formula & space group & case & method & volume [Å³ per atom] & expt. \\
\hline
ScB12 & Fm-3m & at 3 GPa & DFT-PBEsol & 8 & ScB12 (Fm-3m) at ambient pressure: volume = 7.80 Å³/atom (diffraction) \\
NbS & I4$_1$md, no. 109 & - & DFT-PBEsol & 15 & NbS (P-6m2): volume = 15.55 Å³/atom (diffraction) \\
Ni$_3$AlZn$_2$Ga & C2/m, no. 12 & -1.6% biaxial strain in the (010) plane & DFT (r2SCAN) & 13 & - \\
Ni3P-type Ta$_3$Ge & - & - & hybrid DFT (HSE06) & 17 & - \\